First-principles data

Task: estimate the PBEsol result for Ti4Ru2NiAl9 (space group P4mm, No. 99).
Answer: volume 14.6 Å³ per atom

Task: estimate the MACE-MPA-0 (machine-learned potential) result for Sc5HfN5 (space group C2/m, No. 12) (under an applied pressure of 6 GPa).
Answer: volume 12.2 Å³ per atom

Task: estimate the MACE-MPA-0 (machine-learned potential) result for YbCd2P2 (space group P-3m1).
Answer: volume 22.6 Å³ per atom

Task: estimate the r²SCAN result for Ge5Si2 (space group R3m, No. 160).
Answer: volume 21.9 Å³ per atom

In the lab, HfFeGa2 (Pnma) shows a volume of 15.50 Å³/atom (diffraction).
Q: What does SevenNet-0 (machine-learned potential) give for HfFeGa2 (space group Cmcm, No. 63)?
A: The volume is 15.3 Å³ per atom.

Task: estimate the rev-vdW-DF2 result for Hf2Sn3S2Se8 (space group P3m1, No. 156) (+3% isotropic strain within the (0001) plane).
Answer: volume 26.0 Å³ per atom

Q: What does LDA give for AgBC4N4 (space group P-43m, No. 215) (+0.8% isotropic strain within the (001) plane)?
A: The volume is 17.9 Å³ per atom.

Q: What does HSE06+D3 give for C12H10As2Te2 (space group P1, No. 1)?
A: The volume is 14.4 Å³ per atom.

Experiment gives unstrained InSb (F-43m) a volume of 33.85 Å³/atom (diffraction).
Task: estimate the PET-MAD-S 1.6 (machine-learned potential) result for wurtzite InSb (uniaxially strained by -1.2% along [0001]).
Answer: volume 34.7 Å³ per atom

In the lab, unstrained BaCrO4 (Pnma) shows a volume of 15.38 Å³/atom (diffraction).
Task: estimate the PBEsol result for BaCrO4 (space group I4_1/a, No. 88) (uniaxially strained by -0.5% along [100]).
Answer: volume 15.3 Å³ per atom

Q: What does PBEsol give for TaWO5 (space group C2/c)?
A: The volume is 12.0 Å³ per atom.

Q: What does PBEsol give for SrWO4 (space group P2/c) (+1.5% uniaxial strain along [001])?
A: The volume is 13.9 Å³ per atom.

In experiments on C10H14O4Pt (P-1) at ambient pressure, the volume is 9.54 Å³/atom (200 K, diffraction).
Q: What does rVV10 give for C10H14O4Pt (space group P-1, No. 2) (under an applied pressure of 4 GPa)?
A: The volume is 7.8 Å³ per atom.

Q: What does PET-OMAD-S (machine-learned potential) give for PbSn2ZnS4 (space group P2/m, No. 10)?
A: The volume is 22.1 Å³ per atom.

Q: What does HSE06 give for Ca4SbBr5 (space group C2/m, No. 12) (uniaxially strained by +1.5% along [010])?
A: The volume is 34.5 Å³ per atom.

Task: estimate the PET-MAD-S 1.6 (machine-learned potential) result for MgLi2SiS2Se2 (space group Pm, No. 6) (Pm configuration, 50% heteroatomic pairs).
Answer: volume 21.6 Å³ per atom